Calculated properties

When Cs2NaCoF6 (space group R-3m) (+0.5% biaxial strain in the (0001) plane) is calculated with GGA-PBEsol, the relative change in the (0001) interplanar spacing is -0.367 %.
We ran GGA-PBEsol on InN2Sc (space group No. 12) (remark: without LO-TO splitting) and found that its maximum zone-center phonon frequency (no LO-TO splitting) is 582 cm⁻¹.
We ran PBE+D3(BJ) on CdI4Pb (space group No. 156) (under biaxial strain of +1.2% in the (0001) plane) and found that its softest optical mode frequency at q = 0 (negative if unstable) is 16.06 cm⁻¹.
When CuF6HgMn (space group No. 163) is calculated with r²SCAN, the magnetic moment is 0.44 μB per atom.
We ran rev-vdW-DF2 on germanium monoxide (space group No. 57) and found that its density is 4.829 g/cm^3, its average nearest-neighbor distance is 1.954 Å, its a-axis length is 5.463 Å, its b lattice parameter is 5.059 Å, its lattice parameter c is 4.411 Å and its average distance from the Ge site to its 4 nearest neighbors is 2.129 Å.
When AlIn5Sb6 (space group No. 115) (at 6 GPa) is calculated with GGA-PBEsol, the calculated Eg^dir is 0.540 eV.
When C15 ZrZn2 (space group Fd-3m) is calculated with optB88-vdW, the volume per atom is 16.8 A^3/atom. As measured, ZrZn2 (Fd-3m) has a volume of 16.86 Å³/atom (diffraction).
When Zr2TiCrN4 (space group P2/m) is calculated with PET-OMat-S (machine-learned potential), the heat of formation is -1.40 eV per atom.
We ran PBE+D3(BJ) on beta-gallium selenide (under biaxial strain of -1.2% in the (0001) plane) and found that its relative change in the (0001) interplanar spacing is 0.640 %.
When AsPTa2 (space group No. 44) (+2.25% strain along [100], no Poisson relaxation) is calculated with PET-MAD-S 1.6 (machine-learned potential), the strain energy Es is 7.942 meV atom⁻¹ and the uniaxial stress (tension positive) is 6.731 GPa.
When NiPdSi2 (space group No. 31) (uniaxial strain ε = -3% along [010]) is calculated with GGA-PBE (remark: doubtful), the strain energy Es is 7.616 meV atom⁻¹.
When Mg3ZnS4 (space group C2/m) (+1.2% biaxial strain in the (010) plane) is calculated with LAK, the mh* (harmonic average over directions) is 0.743 m0.
When CuGe3Se3Te (space group No. 123) is calculated with MACE-MPA-0 (machine-learned potential), the bulk modulus B is 60 GPa.
We ran rigid-ion Morse (force field) on AlLiO6Sn2 (space group No. 25) (remark: without LO-TO splitting) and found that its maximum zone-center phonon frequency (no LO-TO splitting) is 813 cm⁻¹.
When zirconia (space group No. 62) is calculated with PET-OMAD-S (machine-learned potential), the volume per atom is 20.9 A^3/atom. When ZrO2 (P21/c) is measured, the volume is 11.74 Å³/atom (diffraction).
When TiZrS4 (space group P3m1) is calculated with PET-MAD-S 1.6+D3(BJ) (machine-learned potential), the softest optical mode frequency at q = 0 (negative if unstable) is 23.20 cm⁻¹.
When calcium selenogallate (space group No. 82) is calculated with GGA-PBE, the softest optical mode frequency at q = 0 (negative if unstable) is 67.32 cm⁻¹.
When HfSe6SnZr (space group No. 156) (under biaxial strain of +1% in the (0001) plane) is calculated with PBE+D3(BJ), the strain energy Es is 1.975 meV atom⁻¹ and the mean in-plane stress σ∥ (positive = tensile) is 1.286 GPa.
When BaO (space group P4/nmm) is calculated with r²SCAN+rVV10, the softest optical mode frequency at q = 0 (negative if unstable) is 113.9 cm⁻¹.
We ran GGA-PBE on GeSiSn2 (space group No. 25) and found that its bulk modulus B is 50 GPa.
When TaTe4Ti (space group No. 164) is calculated with r²SCAN+rVV10, the mean density of states in a window of roughly ±0.2 eV centred on EF is 0.552 states/eV per atom.
We ran GGA-PBE on Nb2O10TaV (space group No. 99) (remark: doubtful: it includes the strain energy of another functional's geometry) and found that its heat of formation is -2.45 eV per atom.
We ran GGA-PBEsol on HfO8V3 (space group No. 6) and found that its volume per atom is 16.4 A^3/atom.
We ran PET-OMAD-S (machine-learned potential) on As4Ga5Sb (space group No. 119) and found that its Hill shear modulus is 35.29 GPa, its polycrystalline Young's modulus (Hill) is 88.21 GPa, its elastic constant C11 is 112.3 GPa, its elastic constant C12 is 21.02 GPa, its elastic constant C13 is 42.93 GPa and its elastic constant C33 is 90.69 GPa.
We ran GGA-PBEsol on AlInSb2 (space group No. 115) (under biaxial strain of -0.75% in the (001) plane) (remark: without LO-TO splitting) and found that its maximum zone-center phonon frequency (no LO-TO splitting) is 313 cm⁻¹.
We ran LDA on antimony selenobromide (space group No. 62) and found that its calculated band gap is 1.10 eV. Experiment gives SbSeBr (Pnma) a band gap of 1.92 eV (single crystal, photoconductivity spectrum).
We ran HSE06@PBE on Ga2InP3 (space group No. 156) (under biaxial strain of -0.75% in the (0001) plane) and found that its calculated band gap is 1.81 eV.
We ran GGA-PBEsol on C2GaV (space group No. 8) and found that its distance from gallium to the closest atom in its first coordination shell is 1.997 Å and its maximum first-shell bond length around gallium is 2.081 Å.
When Ge2MoSi2W (space group No. 8) is calculated with GGA-PBEsol, the mean density of states in a window of roughly ±0.4 eV centred on EF is 0.184 states/eV per atom.
When TiSn2S5Se (space group P3m1) is calculated with GLLB-SC, the calculated Eg^dir is 0.793 eV.
When GeNi3Si3Ta (space group No. 6) (under biaxial strain of +0.75% in the (001) plane) is calculated with GGA-PBEsol, the volume per atom is 13.3 A^3/atom.
We ran GGA-PBEsol on fcc copper and found that its volume per atom is 11.3 A^3/atom. Measurements on it find a volume of 11.81 Å³/atom (diffraction).